Computed values

Compound & Symmetry & Method & Remark & E_f [eV per atom] & expt. \\
\hline
HgPbSeTe & R3m, No. 160 & DFT-PBEsol & - & -0.14 & - \\
W4NbMo5 & P4/mmm, No. 123 & r2SCAN-L & doubtful: it includes the strain energy of another functional's geometry & -0.04 & - \\
V3TeSe5 & Cm, No. 8 & PET-OMat-S (machine-learned potential) & doubtful: it includes the strain energy of another functional's geometry & -0.64 & - \\
HfScIr2 & P42/mmc & DFT (LDA) & doubtful: it includes the strain energy of another functional's geometry & -0.99 & - \\
InScSe2 & P4/mmm & DFT-PBEsol & - & -0.96 & - \\
FeCoCl3I & P1, No. 1 & optB88-vdW & doubtful: it includes the strain energy of another functional's geometry & -0.69 & - \\
HfZr3Pb2As2 & P3m1 & DFT-PBEsol & - & -0.68 & - \\
PtC2O4 & P21/c, No. 14 & DFT (LDA) & - & -1.00 & - \\
L12 triiron aluminide & Pm-3m, No. 221 & DFT-PBEsol & - & -0.18 & Fe3Al (Fm-3m): formation enthalpy -78 kJ/mol (assessed experimental data) \\
MgZr8 & P6/mmm, No. 191 & r2SCAN+SOC & - & 0.02 & - \\
Ti5Pt3 & P-4m2 & MS-B86bl & doubtful: it includes the strain energy of another functional's geometry & -0.87 & - \\
boron monosulfide & P63/mmc, No. 194 & RPA@r2SCAN & - & 0.83 & - \\
lithium hexafluoroniobate & R-3, No. 148 & DFT-PBEsol & - & -3.17 & - \\
Hg3ZnS2Se2 & P3m1, No. 156 & DFT (LDA) & - & -0.31 & - \\
GeNi6Ga & P4/mmm, No. 123 & MACE-MPA-0 (machine-learned potential) & - & -0.29 & - \\
RbLiWO4 & P63, No. 173 & TM & - & -2.21 & - \\